Computed values

CoNi in R3̄m, (101̄0) surface plane, film thickness 4.2 Å; AM05; total magnetic moment per atom: 1.23 μB per atom
gadolinium monosulfide in Fm3̄m, (110) surface plane, film thickness 7.8 Å; r2SCAN (remark: not the ground state); total magnetic moment per atom: 3.66 μB per atom
antiperovskite CGaMn₃; r2SCAN; total magnetic moment per atom: 1.94 μB per atom; vs experiment: saturation moment per atom 0.6622 μB (powder, in a saturating field, 4.2 K, high-field magnetisation)
O₄VW in Cmmm; WC; total magnetic moment per atom: 0.35 μB per atom
beta-iron monoboride; r2SCAN; total magnetic moment per atom: 0.92 μB per atom; vs experiment: net moment 0.55 μB/atom (from magnetic isotherms, on a polycrystal)
Cu₃Ni in C2/m, (010) surface plane, film thickness 3.8 Å; PBEsol; total magnetic moment per atom: 0.09 μB per atom
ramsdellite manganese dioxide in Pnma, (001) surface plane, film thickness 7.0 Å; PW91 (remark: not the ground state); total magnetic moment per atom: 1.00 μB per atom
CoNi₂ in P3̄m1, (0001) surface plane, film thickness 18.0 Å; r2SCAN; total magnetic moment per atom: 1.08 μB per atom
LiTi2S4 in Fd-3m; AM05 (remark: doubtful); total magnetic moment per atom: 0.00 μB per atom
CdIrO₃ in Cmcm; HSE06; total magnetic moment per atom: 0.20 μB per atom
SbVSe4, sheet; HSE06; total magnetic moment per atom: 0.26 μB per atom
Co₂Fe, (0001) thin film, ~12 Å thick ({111} of the parent cubic lattice), outermost Co replaced by Pd; PBEsol; total magnetic moment per atom: 1.51 μB per atom
1T-vanadium ditelluride in P3̄m1, 2D form, 2L; PBE+D3(BJ); total magnetic moment per atom: 0.23 μB per atom
Al₄Eu in I4/mmm, (100) surface plane, film thickness 4.3 Å; PBE; total magnetic moment per atom: 1.50 μB per atom
O₄TaV in F222; SCAN; total magnetic moment per atom: 0.33 μB per atom
CoFeNi in P2/m, (001) surface plane, film thickness 12.3 Å; PBE; total magnetic moment per atom: 1.67 μB per atom
Mn₂PSbSe₆ in R3; rVV10; total magnetic moment per atom: 0.80 μB per atom
rhodium, (311) thin film, around 11 angstroms thick, outermost rhodium swapped out for cobalt; RPBE; total magnetic moment per atom: 0.50 μB per atom
Co₂IrPt in I4̄m2, (100) surface plane, film thickness 3.7 Å; PBEsol (remark: doubtful); total magnetic moment per atom: 1.19 μB per atom
CrTiZrN3 in Imm2; PBE; total magnetic moment per atom: 0.36 μB per atom
Co₃FeNi₃Pd in P4̄m2; PBEsol; total magnetic moment per atom: 1.23 μB per atom
CoCu in P6̄m2, (112̄0) surface plane, film thickness 7.4 Å; PBEsol; total magnetic moment per atom: 0.81 μB per atom
GaRu₃ in P6₃/mmc, (0001) surface plane, film thickness 8.7 Å; PBE; total magnetic moment per atom: 0.13 μB per atom
CCo₂Ir₂ in P4/mmm; LDA; total magnetic moment per atom: 0.00 μB per atom